| Formula | Space group | Functional | Compression modulus [GPa] | measured |
|---|---|---|---|---|
| brannerite-type MgV2O6 | C2/m | r2SCAN+U | 60 | - |
| CmBO3 | R-3c | DFT (r2SCAN) | 135 | - |
| Mn5Co3B32 | P2/m | DFT (r2SCAN) | 274 | - |
| KCr24S36 | P-3m1 | DFT (r2SCAN) | 25 | - |
| Bi2ThO4I2 | I4/mmm | r2SCAN+rVV10 | 49 | - |
| BaNbReO7 | R-3 | DFT (r2SCAN) | 67 | - |
| SrRuO3 | Cmcm | DFT (r2SCAN) | 168 | SrRuO3 (Pnma): bulk modulus = 171.7 GPa (polycrystal, 97% dense, ultrasonic pulse-echo) |
| Ba4Hf3O8(O2)2 | C2/c | r2SCAN+rVV10 | 126 | - |
| AgHg(BF4)F6 | R-3 | r2SCAN+rVV10 | 24 | - |
| Cr3Ru2HgGe | P4/nmm | DFT (r2SCAN) | 112 | - |
| Ca2Cu2Zn | Immm | DFT (PBEsol) | 52 | - |
| TlScW2O8 | P-3m1 | r2SCAN+rVV10 | 44 | - |
| BaLu2Hf4S12 | C2/m | r2SCAN+rVV10 | 29 | - |
| TbMoSi | Pmmn | DFT (PBEsol) | 120 | - |
| Hg2Mn3O8 | C2/m | r2SCAN+U | 145 | - |
| Ca13Bi3Se4I9 | R3 | DFT (r2SCAN) | 25 | - |
| kyanite (Al2SiO5) | - | r2SCAN+rVV10 | 195 | bulk modulus = 193 GPa (kyanite, with K' = 4) |
| LaCo2Ge2 | I4/mmm | DFT (r2SCAN) | 105 | - |
| KY2PaO6 | P-3m1 | r2SCAN+rVV10 | 113 | - |
| ScInS3 | P3m1 | r2SCAN+rVV10 | 40 | - |
| SrHg2In | Fm-3m | r2SCAN+rVV10 | 45 | - |
| Ru2Re3O12 | Cmm2 | DFT (r2SCAN) | 214 | - |
| defect chalcopyrite HgGa2S4 | - | DFT (r2SCAN) | 44 | bulk modulus = 48.1 GPa (defect chalcopyrite, powder, high-pressure experiment) |
| Ti8O13 | R-3 | r2SCAN+U | 162 | - |
| Ta2MoSi | P4_2/n | DFT (r2SCAN) | 217 | - |
| Ti5TaC3 | C2/m | DFT (r2SCAN) | 207 | - |
| MgAlSi10BO24 | P1 | DFT (r2SCAN) | 49 | - |
| corundum-type Mg4Ta2O9 | P-3c1 | DFT (r2SCAN) | 163 | - |
| KSr15MgAl7Nb8O48 | R3m | DFT (r2SCAN) | 176 | - |
| NiZrTe2 | Pmna | DFT (r2SCAN) | 26 | - |
| LiCuAl2Se4 | P222_1 | r2SCAN+rVV10 | 58 | - |
| claudetite II (As2O3) | P2_1/c | DFT (r2SCAN) | 15 | bulk modulus = 21 GPa (synchrotron powder diffraction in helium to 30 GPa) |